Computed values

According to MACE-MPA-0 (machine-learned potential), Ti2ZrMoSi4 (Pm) (+1.2% uniaxial strain along [100]) has an energy relative to the unstrained cell of 1.581 meV/atom and a uniaxial stress, positive in tension of 2.776 GPa.
According to HSE06@PBE, PbCd<sub>2</sub>S<sub>3</sub> (Cc, monoclinic) (uniaxial strain ε = -1.2% along [010]) has a calculated smallest direct gap of 2.746 eV.
According to LAK, NaLaHf<sub>2</sub>O<sub>6</sub> (P4/mmm, tetragonal) has a formation energy of -3.63 eV per atom.
According to GGA-PBE, RhNi<sub>2</sub>Au<sub>2</sub>B<sub>2</sub> (Pbam, orthorhombic) has a lattice constant a of 7.142 Å, a lattice constant b of 8.453 Å and a lattice constant c of 2.873 Å.
At the LDA level, BN (P63/mmc) (+1% biaxial strain in the (0001) plane, other dimensions held) shows an energy relative to the unstrained cell of 5.485 meV/atom and a mean in-plane stress, positive in tension of 10.97 GPa.
According to GGA-PBEsol, Sr2ZrSnO6 (Fm-3m) has a lattice constant a of 8.186 Å, a density of 5.826 g/cm³ and a mean distance to the nearest neighbour of 2.211 Å.
According to GGA-PBE, alpha-caustic soda (uniaxial strain ε = -1% along [100]) has a lattice constant a of 3.402 Å, a lattice constant b of 11.64 Å, a lattice constant c of 3.430 Å, a density of 1.956 g/cm³, a mean distance to the nearest neighbour of 1.426 Å and a shortest distance from Na to its first shell of neighbours of 2.339 Å. Experiment gives NaOH (alpha, orthorhombic, Cmcm) a = 3.404 Å (300 K, Cmcm setting, synchrotron powder X-ray diffraction, on the paper's own axes). Experiment gives unstrained NaOH (Cmcm) a density of 2.03 g/cm³.
At the PET-OMat-S (machine-learned potential) level, CdZn<sub>3</sub>S<sub>4</sub> (P3m1, trigonal) (uniaxial strain ε = +2.4% along [1-100]) shows an energy relative to the unstrained cell of 2.885 meV/atom and a uniaxial stress, positive in tension of 1.788 GPa.
According to GGA-PBE, K<sub>2</sub>TaNbO<sub>6</sub> (R3m, rhombohedral) has a formation energy of -2.58 eV per atom.
At the PET-OMAD-S (machine-learned potential) level, GeTiO<sub>4</sub> (Cmmm, orthorhombic) shows a volume of 9.9 Å³ per atom.
According to GGA-PBEsol, Li<sub>2</sub>ThN<sub>2</sub> (P-3, trigonal) (at 6 gigapascals) has a volume of 12.2 Å³ per atom. Measurements on Li2ThN2 (P-3) at ambient pressure find a volume of 13.11 Å³/atom (diffraction).
According to optB88-vdW, GeSi11 (Cm) (+3.6% biaxial strain in the (001) plane, other dimensions held) has an electron effective mass of 0.29 electron masses.